Calculated properties

| Compound | Space group | System | Method | Volume per atom [Å³ per atom] | lab value |
|---|---|---|---|---|---|
| diaspore (HAlO2) | - | - | MACE-MPA-0 (machine-learned potential) | 7.6 | volume 7.37 Å³/atom (diffraction) |
| cubic Cs3Sb | Fm-3m | +1.2% uniaxial strain along [110] | PET-OMAD-S (machine-learned potential) | 45.8 | - |
| HfReS2Se2 | P-6m2 | - | rev-vdW-DF2 | 21.1 | - |
| ordered Mg0.5Cd0.25Zn0.25S | Cm, No. 8 | - | PET-MAD-S 1.6 (machine-learned potential) | 22.5 | - |